MgNb2N4 in #6 was studied in r2SCAN, where its formation energy equals -1.03 eV/atom. Rb2Sn2O3 in #166 was studied in r2SCAN, where its formation energy equals -1.57 eV/atom. Cs2SrI4 in #122 was studied in r2SCAN+rVV10, where its formation energy equals -1.83 eV/atom. Within HSE06, LiNi2FeO4 in P2/m is found to have a formation energy of -1.67 eV/atom. aluminium antimonate (AlSbO4) in #113 was studied in r2SCANh, where its formation energy equals -2.32 eV/atom. KBiHf2O6 in #146 was studied in PBE, where its formation energy equals -2.63 eV/atom. Within r2SCAN, K2Nb2WO9 in #8 is found to have a formation energy of -2.63 eV/atom. Within r2SCAN, Li2YPd2As2 in #166 is found to have a formation energy of -0.97 eV/atom. MoSbSe2 in #156 was studied in r2SCAN+rVV10, where its formation energy equals -0.46 eV/atom. Within r2SCAN+U, K2LiV3O9 in Pna21 is found to have a formation energy of -2.38 eV/atom. Within r2SCAN, CuCrO(AsO4) in #62 is found to have a formation energy of -1.51 eV/atom. PaNiGa in #189 was studied in r2SCAN, where its formation energy equals -0.53 eV/atom. RbLi4AlO4 in #20 was studied in r2SCAN, where its formation energy equals -2.25 eV/atom. vanadium dioxide fluoride (VO2F) in #9 was studied in r2SCAN+U+rVV10, where its formation energy equals -2.45 eV/atom. SrMgSnS4 in #82 was studied in PBE, where its formation energy equals -1.17 eV/atom. Within r2SCAN, Y3Al in #221 is found to have a formation energy of -0.19 eV/atom. Within r2SCANh, rhombohedral lanthanum cobaltate is found to have a formation energy of -2.60 eV/atom. In the lab, LaCoO3 (R-3c) shows a formation enthalpy of -1232 kJ/mol (powder, 298.15 K, acid solution calorimetry). Ba3Hf2O7 in #65 was studied in HSE06+D3, where its formation energy equals -3.36 eV/atom. Within r2SCAN+U, monoclinic bismuth manganese trioxide in #15 is found to have a formation energy of -1.68 eV/atom. CsGdAlCl7 in #148 was studied in r2SCAN, where its formation energy equals -2.25 eV/atom. K2SrSmH6 in P4/nmm was studied in PBE, where its formation energy equals -0.40 eV/atom. wurtzite beryllium telluride in #186 was studied in HSE06, where its formation energy equals -0.49 eV/atom. bismuth cuprate (Bi2CuO4) in #15 was studied in r2SCAN, where its formation energy equals -1.12 eV/atom. Within r2SCAN, Gd2Cu2InH2 in P4/mbm is found to have a formation energy of -0.46 eV/atom.